Simulation summary

compound & space group & system & theory & remark & result & experiment \\
\hline
CdZn$_{5}$Te$_{6}$ & No. 21 & - & MACE-MPA-0 (machine-learned potential) & without LO-TO splitting & highest Γ-point phonon frequency 176 cm⁻¹ & - \\
RbZrFeAs$_{2}$ & No. 119 & FM spin arrangement & LDA & - & total magnetic moment per atom 0.59 μB/atom & - \\
Ba$_{2}$HfZrO$_{6}$ & No. 225 & -0.5% (001) biaxial strain & PBEsol & - & strain energy E$_{s}$ 0.981 meV atom⁻¹; direction-averaged in-plane stress σ$_{ip}$ (positive for tension) -1.935 GPa & - \\
LiYZr2O6 & Amm2 & - & SevenNet-0 (machine-learned potential) & - & mean atomic volume 14.5 A^3/atom & - \\
In$_{2}$GaSe$_{2}$S & - & free-standing 2D crystal, uniaxial strain ε$_{xx}$ = -0.75%, x ∥ shortest lattice vector & PBEsol & - & calculated direct band gap 1.557 eV & - \\
V$_{2}$WTi & No. 225 & at the lattice parameters of V$_{2}$WMo & PBEsol & - & bulk modulus B 217 GPa & - \\
MoReS2Se2 & P3m1 & - & r2SCAN & - & mean density of states in a window of roughly ±0.2 eV centred on E$_{F}$ 0.607 states/eV per atom & - \\
ordered In₀.₂₅Ga₀.₂₅Al₀.₅P₀.₇₅As₀.₂₅ & No. 38 & Amm2 ordering, 50% unlike pairs & PBE & - & mean atomic volume 22.8 A^3/atom & - \\
Ta$_{3}$Mo$_{2}$C$_{5}$ & No. 71 & - & PBE & - & distance from Ta to its farthest first-shell neighbor 2.220 angstrom & - \\
InGa2AlSb4 & R3m & - & SevenNet-0 (machine-learned potential) & - & lowest zone-centre optic mode frequency (negative when imaginary) 31.04 cm⁻¹ & - \\
delta1-molybdenum mononitride & - & +1.5% (0001) biaxial strain & PBEsol & - & ε$_{zz}$ (z normal to the (0001) plane) -0.948 % & - \\
cubic strontium titanate & - & under 4.5 GPa & PBEsol & - & Voigt–Reuss–Hill shear modulus 125.5 GPa; E$_{Hill}$ 312.8 GPa; C$_{11}$ 388.3 GPa; C$_{12}$ 114.5 GPa; C$_{44}$ 118.4 GPa & SrTiO3 (Pm-3m) at ambient pressure: Young's modulus 285 GPa; SrTiO3 (cubic, Pm-3m) at ambient pressure: C11 316 GPa (single crystal, 298 K, adiabatic), C12 102.7 GPa (single crystal, 298 K), C44 123.6 GPa (single crystal); SrTiO3 (perovskite, Pm-3m): shear modulus 117 GPa (isotropic aggregate) \\
ZrPt$_{3}$Si$_{3}$Ge & No. 6 & -2% (001) biaxial strain & PET-OMAD-S (machine-learned potential) & - & mean atomic volume 15.5 A^3/atom & - \\
L12 Fe$_{3}$Au & - & - & PBEsol & - & bulk modulus B 186 GPa & - \\
GaAl$_{3}$As$_{4}$ & No. 38 & under uniaxial strain of +1.5% in the [100] direction & GFN1-xTB (tight binding) & - & strain energy E$_{s}$ 1.159 meV atom⁻¹; axial stress under uniaxial loading (tensile positive) 1.089 GPa & - \\
gallium bismuthide & No. 216 & at the lattice parameters of GaSb & PBE & - & aggregate compressional wave velocity V$_{P}$ 3.406 km/s; isotropic aggregate V$_{S}$ 1.710 km/s; Θ$_{D}$ (elastic) 183.0 K & - \\